First-principles data

We ran DFT-HSE06 on the strontium zinc oxide SrZnO₂ (P4̄m2) and found that its computed minimum direct band gap is 2.55 eV. As measured, SrZnO2 (Pnma) has a band gap of 3.95 eV (nanostructure, optical absorption edge).